Formula	Space group	Case	Method	Remark	Result	experiment
1T-HfSe$_2$	-	biaxially strained by +2% in the (0001) plane	MACE-MPA-0+D3(BJ) (machine-learned potential)	without LO-TO splitting	maximum zone-center phonon frequency (no LO-TO splitting) 201 cm-1	-
AgTe$_2$Se	I4/mmm	under uniaxial strain of -4.5% in the [001] direction	DFT-LDA	doubtful	DOS within ~0.2 eV of E$_F$ 0.462 states/eV per atom; E$_{strain}$ 15.78 meV atom⁻¹	-
TiHfGe$_2$Si$_2$	C2	-	GGA-PBEsol	-	enthalpy of formation -0.5 eV/atom	-
SnS$_2$	-	nanosheet	HSE	-	IP 6.9 eV	-
SnSe	-	nanosheet, both in-plane lattice constants changed by +2.4%	HSE06@PBE	-	electron affinity χ 3.4 eV	-
WO3	Pm-3m	+1% biaxial strain in the (001) plane, other dimensions held	rSCAN	-	theoretical smallest valence-to-conduction band gap at the same k-point 1.981 eV	unstrained WO3 (P21/c): smallest direct gap = 3.5 eV (direct optical gap, photoelectrochemical)
CaC2	P-1	started as P-1 (form 2)	r²SCAN	doubtful: it includes the strain energy of another functional's geometry	ΔE (vs. I4/mmm phase) 3.33 meV atom⁻¹	-
PbSi	I$\bar{4}$m2	-	r²SCAN	-	DOS within ~0.2 eV of E$_F$ 0.452 states/eV per atom; average v$_F$ 12.09 10⁵ m/s	-
Ba2HfRuO6	P4/mmm	+1.6% biaxial strain in the (001) plane	DFT-LDA	not the ground state	net magnetization 0.0 μ_B/atom	-
InGaAl4N6	P3m1	-0.75% biaxial strain in the (0001) plane	GGA-PBEsol	-	V/N 11 Å^3/atom	-
InBAsSb	Pmm2	-	MACE-MPA-0 (machine-learned potential)	-	softest optical mode frequency at q = 0 (negative if unstable) 60.54 cm-1	-
ZrWN$_2$	P$\bar{6}$	-	GGA-PBEsol	-	lattice parameter a 5.213 Å; c lattice constant 5.837 Å; calculated density 10.99 g/cc; nearest-neighbor distance averaged over all atoms 2.114 Å	-
Sc$_2$Fe$_{17}$C$_3$	R$\bar{3}$m	-	PET-OMat-S (machine-learned potential)	-	C$_{44}$ 57.82 GPa; Voigt-Reuss-Hill Poisson ratio ν$_{VRH}$ 0.275; longitudinal wave velocity of the polycrystalline aggregate 5.620 km/s; aggregate shear-wave velocity V$_S$ 3.129 km/s; Θ$_D$ (elastic) 455.8 K	-
Pb$_2$ZrTiO$_6$	Pmm2	biaxially strained by -1.2% in the (010) plane	HSE	-	theoretical band gap 3.7 eV	-
MgRuSn$_4$	I4/mcm	biaxially strained by +2.4% in the (001) plane	PET-OMat-S (machine-learned potential)	-	E$_{strain}$ 11.72 meV atom⁻¹; average in-plane stress (tensile positive) 3.390 GPa	-
WMoP2I2	P-6m2, No. 187	-	r²SCAN	-	DOS within ~0.2 eV of E$_F$ 0.673 states/eV per atom	-
In3AlP4	P3m1	-	MS2	doubtful: it includes the strain energy of another functional's geometry	enthalpy of formation -0.3 eV/atom	-
GeSc$_2$Se$_2$Te$_2$	I$\bar{4}$m2	biaxially strained by -2.4% in the (001) plane	WC	doubtful: the gap is so narrow that the bands may be crossed or inverted	theoretical band gap 0.0 eV	-
Mn2SeTe	P2/m	-1.5% uniaxial strain along [001]	rSCAN	-	net magnetization 0.0 μ_B/atom	-
PbZrO3	Amm2	-0.8% uniaxial strain along [100]	PET-OMAD-S+D3(BJ) (machine-learned potential)	-	V/N 14 Å^3/atom	unstrained PbZrO3 (Amm2): volume = 14.36 Å³/atom (diffraction)
AgCu$_5$Sn$_2$	Pm	under biaxial strain of +2% in the (010) plane, other dimensions fixed	GGA-PBE	doubtful	DOS within ~0.2 eV of E$_F$ 0.286 states/eV per atom	-
RbMn$_2$VO$_7$	P2/c	-	PBE+U	-	largest single-site spin moment (m$_{max}$) 2.910 μB	-
Cs2TiF6	P-3m1	-	DFT-LDA	-	V/N 17 Å^3/atom	volume = 18.59 Å³/atom (295 K, diffraction)
Hf$_2$Ru$_2$VN$_5$	I4/mmm	lattice parameters set to Hf$_2$Ti$_2$VN$_5$ values	GGA-PBEsol	-	electron spin polarization in an energy window around E$_F$ 25.18 %; largest single-site spin moment (m$_{max}$) 0.785 μB	-